Computed values

Cd2Ge2PAs3 (space group C2) was studied in HSE06, where its calculated band gap equals 0.80 eV.
Within HSE06, the (001) surface of ZrNi4P2 (space group P42/mnm) (5.3 Å film) is found to have a calculated band gap of 0.00 eV.
Within HSE12s, monoclinic Ba4PtAg2 (space group No. 12) is found to have a calculated band gap of 0.00 eV.
Within r²SCAN, a film with its surfaces parallel to the (10-10) planes of Zr6CO2 (film thickness ~15 Å, plane indexed on the ordered lattice, Se replacing the outermost O atoms) is found to have a calculated band gap of 0.00 eV.
Within HSE06, the (100) surface of tetragonal Mg2AuGaSe4 (space group No. 121) (8.9 Å slab) is found to have a calculated band gap of 2.08 eV.
Within HSE06, hexagonal Ba4Zn3F14 (space group No. 189) is found to have a calculated band gap of 7.36 eV.
The (100) surface of orthorhombic MnNi5 (space group No. 65) (7.0 Å slab) was studied in vdW-DF-cx, where its calculated band gap equals 0.00 eV.
The (110) surface of ScTiO (space group P4/nmm) (8.9 Å film) was studied in HSE06, where its calculated band gap equals 0.00 eV.
tetragonal MoMn2Al (space group No. 123) was studied in PBEsol, where its calculated band gap equals 0.00 eV.
Within WC, LuInTe2 (space group Cm) is found to have a calculated band gap of 0.00 eV.
In the lab, GaTe0.5Se0.5 (alloy, monoclinic, C2/m) shows a band gap of 1.8 eV (nanostructure, photoluminescence). Ga2TeSe (space group Pnma) was studied in HSE06+D3, where its calculated band gap equals 1.39 eV.
Within SG4, trigonal Ba6NiCu (space group No. 163) is found to have a calculated band gap of 0.00 eV.
In the lab, bulk V3Al (phase not stated) shows a band gap of 0 eV (a metal, no gap). The (010) surface of V3Al (space group Cmmm) (6.4 Å film) was studied in WC, where its calculated band gap equals 0.00 eV.
trigonal CdHg5Te6 (space group No. 157) was studied in HSE06, where its calculated band gap equals 0.19 eV.
The (010) surface of MgInBr3 (space group Pnma) (7.8 Å film) was studied in HSEsol, where its calculated band gap equals 4.03 eV.
The (001) surface of tetragonal YZr4N4 (space group No. 87) (4.5 Å slab) was studied in HISS, where its calculated band gap equals 0.00 eV.
The (100) surface of Mg2HfGa5 (space group I4/mmm) (10.0 Å film) was studied in HSE06, where its calculated band gap equals 0.00 eV.
La2ZnRhO6 (space group P21/c) was studied in HSE06, where its calculated band gap equals 1.46 eV.
The (100) surface of Pt2Pd2Ni5 (space group C2/m) (5.2 Å film) was studied in HISS, where its calculated band gap equals 0.00 eV.
La4H8Br3Cl (space group Pm) was studied in vdW-DF-cx, where its calculated band gap equals 2.16 eV.
The (100) surface of triclinic InAlSe2 (space group No. 2) (14.8 Å slab) was studied in HSE06, where its calculated band gap equals 1.45 eV.
When La2O3 (P-3m1) is measured, the band gap is 6.0 eV (approximate). Within HISS+SOC, rhombohedral La2O3 (space group No. 167) is found to have a calculated band gap of 5.87 eV.
monoclinic Ag4Hg2SiGeS6Te2 (space group No. 6) was studied in HSE06, where its calculated band gap equals 0.99 eV.
Within HSE06, the (100) surface of tetragonal ScPd5Ag2 (space group No. 139) (4.0 Å slab) is found to have a calculated band gap of 0.00 eV.